Calculated properties

CsRb3HFBr2 in Pm was studied in r2SCAN meta-GGA, where its average volume per atom equals 33.8 Å3/atom.

Within optPBE-vdW, BaTaNbF6 in P312 is found to have a highest phonon frequency at q = 0 for the cell used in the calculation of 485.4 cm^-1 and an energy relative to the composition-weighted average of BaTa2F6 and BaNb2F6 in their P-31m forms of -1.956 meV/atom.

Within HSE06+D3, BiSBr in P21/m is found to have an average volume per atom of 31.1 Å3/atom. In experiments on BiSBr (Pnma), the volume is 26.00 Å³/atom (diffraction).

Within DFT (PBEsol), C4Ge3Si3 in Imm2 is found to have an enthalpy of formation of 0.43 eV atom⁻¹.

Within PET-OMat-S (machine-learned potential), ZrNbV4 in F-43m is found to have an incompressibility of 141 GPa.

Within PET-OMat-S (machine-learned potential), Mg2TeSe in P4/mmm is found to have an energy relative to the composition-weighted average of MgSe and MgTe in their Fm-3m forms of 52.17 meV/atom.

Within DFT (PBEsol), CoNi3Cu8 in P-3m1 is found to have an average volume per atom of 11.0 Å3/atom.

Within HSE06 hybrid DFT, Sr2GaO4 in I4/mmm is found to have a polycrystalline shear modulus in the Voigt-Reuss-Hill approximation of 29.45 GPa, a VRH Young's modulus of 81.44 GPa, a C11 of 180.2 GPa, a C12 of 70.93 GPa, a C13 of 80.37 GPa and a C33 of 227.2 GPa.

IrIn6 in P4/mmm was studied in DFT (PBEsol) (remark: without LO-TO splitting), where its highest optical phonon frequency at Γ equals 160 cm^-1.

Pt5AlP in P4/mmm was studied in DFT (PBEsol), where its basal-plane ρ_e-ph at 300 K equals 23.39 μΩ cm, its phonon contribution to the c-axis resistivity at 300 K equals 14.87 μΩ cm, its electron-phonon coupling constant λ equals 0.145 and its electronic mean free path ℓ at 300 K equals 22.77 nm.

Within PET-OMAD-S (machine-learned potential), Ti2TaSb in P4/mmm is found to have an incompressibility of 129 GPa.

Within DFT (PBEsol), Pb2GeSiS8 in C2/m is found to have a lowest zone-center optical phonon frequency (negative if imaginary) of -78.15 cm^-1.